Compound	Space group	Case	expt.	Theory	Remark	Result
orthorhombic Al3Rh5	Cmmm	-	-	PBEsol	without LO-TO splitting	ω_max(Γ) 378 cm⁻¹
rhombohedral MoO6Zn3	R3	-	-	HSE06	-	theoretical minimum direct band gap 3.235 eV; reciprocal of the direction-averaged inverse hole effective mass 1.071 m_0
tetragonal CaKO2Rb	I4mm	-	-	LDA	-	electronic density of states near the Fermi level (within about 0.2 eV) 0.987 states/eV per atom
TiMo3	P4/nmm	-	-	N12	-	atomic volume 15.4 Å³ per atom
rhombohedral AlInO4Zn	R3m	-	-	SevenNet-0 (machine-learned potential)	-	ΔE_f -2.07 eV per atom
trigonal As2Os3	P-3m1	applied [0001]–[11-20] shear of +3%	-	HISS	-	theoretical E_g 0.00 eV
orthorhombic Ge2ScY	Amm2	-	-	MACE-MPA-0 (machine-learned potential)	-	ΔE_f -0.84 eV per atom
rhombohedral K3SbTe3	R3m	-	-	MS2	-	ΔE_f -0.79 eV per atom
tetragonal CuRhScSi2	I-4m2	-	-	r²SCAN-L	-	electronic density of states near the Fermi level (within about 0.2 eV) 0.627 states/eV per atom
Ru5IrNi3	P31m	-	-	r²SCAN+rVV10	-	atomic volume 12.7 Å³ per atom
orthorhombic Pt2Ru	Immm	-	-	r²SCAN+rVV10	-	atomic volume 14.5 Å³ per atom
tetragonal AuCuY	I4mm	-	-	PET-OMAD-S (machine-learned potential)	without LO-TO splitting	ω_max(Γ) 194 cm⁻¹
rhombohedral As4In4SZn	R3m	-	-	PET-OMat-S (machine-learned potential)	without LO-TO splitting	ω_max(Γ) 282 cm⁻¹
Rb2PdAs2	Cmcm	-	-	DSH	doubtful: the k-points may have missed a band edge, or a crossing of bands	theoretical E_g 1.97 eV
orthorhombic Au	Cmcm	-	Au (Fm-3m): volume 16.88 Å³/atom (293 K, diffraction)	EAM (force field)	-	atomic volume 17.0 Å³ per atom
orthorhombic Ge2Ta	Fddd	-	-	r2SCAN	-	electronic density of states near the Fermi level (within about 0.2 eV) 0.301 states/eV per atom
hexagonal LaSSeTl	P-6m2	same cell size and shape as YTlSSe	-	PBEsol	without LO-TO splitting	ω_max(Γ) 279 cm⁻¹
cubic GeHf3O8	P-43m	-	-	HSE06	-	theoretical minimum direct band gap 6.136 eV
rhombohedral I6Na2PbSr	R3	-	-	MACE-MPA-0 (machine-learned potential)	without LO-TO splitting	ω_max(Γ) 134 cm⁻¹
cubic Ge2Ni	Fm-3m	-	-	r²SCAN+rVV10	-	theoretical E_g 0.00 eV
tetragonal Cs2KRbS2	P-4m2	-	-	HSE03+SOC	-	theoretical minimum direct band gap 2.654 eV; G_VRH 5.70 GPa; Young's modulus (Voigt–Reuss–Hill average) 15.28 GPa; elastic modulus C11 23.25 GPa; elastic modulus C12 14.97 GPa; elastic modulus C13 9.53 GPa
orthorhombic Al2NbTi	Pmn2_1	-	-	HSE06	-	electronic density of states near the Fermi level (within about 0.4 eV) 0.465 states/eV per atom; G_VRH 83.98 GPa; Young's modulus (Voigt–Reuss–Hill average) 210.4 GPa; largest normal-mode wavenumber at the simulation cell's Brillouin-zone center 375.1 cm⁻¹; excess enthalpy over a mechanical mixture of Pnma TiAl and Pnma NbAl -11.82 meV/atom; VRH Poisson's ratio 0.253
tetragonal CuNiZr4	I422	-	-	PBEsol	-	electronic density of states near the Fermi level (within about 0.2 eV) 1.038 states/eV per atom
monoclinic AgAl2Au2Sr	C2/m	-	-	LDA	-	theoretical E_g 0.00 eV